formula; space group; system; expt.; method; volume [Å³ per atom]
strontium tin oxide; R-3c; -; SrSnO3 (Pnma): volume = 13.13 Å³/atom (diffraction); DFT-LDA; 13.0
MgAsTe; Pmn21; -; -; GGA-PBEsol; 24.5
Mo3Se2Te4; P3m1; -; -; rVV10; 25.4
Hf2Si3C4Ge; R3m; at 6 GPa; -; PET-OMat-S (machine-learned potential); 14.0